First-principles data

formula; symmetry; system; method; remark; result; observed
ScPtGa; P-6m2; -; GGA-PBEsol; -; θD from the mean sound velocity 288.4 K; -
Fe3Si; Fm-3m; -; LDA; -; net magnetic moment μ 0.98 μ_B/atom; saturation moment per atom = 1.21 μB (D0_3 (AlFe3 type), 6.5 K)
ZB indium phosphide; -; -2.25% (110) biaxial strain; CAM-B3LYP; -; calculated minimum direct band gap 3.827 eV; unstrained InP (zincblende, F-43m): band gap = 1.34 eV (300 K, direct)
In2NP; P3m1; -; r²SCAN; -; V/N 20.3 Å3/atom; -
InAlGa3PAs4; Cm; -; optPBE-vdW; doubtful: it includes the strain energy of another functional's geometry; formation energy per atom -0.36 eV/atom; -
YHfIr2Al; I-4m2; -; AM05; -; formation energy per atom -0.80 eV/atom; -
InAl3P3Sb; P3m1; -; HSE; -; calculated band-gap energy 1.05 eV; -
Cs2NaAsBr6; Fm-3m; -; HSE; -; formation energy per atom -1.37 eV/atom; -
RuAsP; Pmn2_1; +2% (001) biaxial strain; BEEF-vdW; -; V/N 16.6 Å3/atom; -
Ta2O5 (tantalum pentoxide); Cmmm; +1.5% shear deformation between [001] and [100]; HSE; -; calculated minimum direct band gap 4.294 eV; unstrained Ta2O5 (Amm2): band gap = 4.0 eV (powder, diffuse reflectance)
PbSiO4; Cmmm; -; GGA-PBEsol; -; formation energy per atom -1.67 eV/atom; -
MgSnO3 (magnesium metastannate); Cmcm; -; GGA-PBEsol; -; Γ-point frequency of the computational cell's topmost phonon branch 659.6 cm^-1; -
CaMgPH; P4/nmm; -; LDA+SOC; -; "C13 35.38 GPa; C33 56.61 GPa; C44 35.76 GPa; Poisson's ratio νH in the Hill approximation 0.227; vL (polycrystal) 6.298 km/s; transverse wave speed cT in a polycrystalline solid 3.744 km/s"; -
Li2AgSbS4; I-42m; -; GGA-PBEsol; -; incompressibility 39 GPa; -
PbSe2; Pa-3; +2.4% biaxial strain in the (111) plane, other dimensions held; LDA; without LO-TO splitting; highest phonon wavenumber at q = 0 (without LO–TO splitting) 260 cm^-1; -
GaAlPAs; R3m; -1% uniaxial strain along [0001]; GGA-PBEsol; -; "ΔE vs. the undeformed cell 1.015 meV/atom; uniaxial tensile stress (negative in compression) -1.411 GPa"; -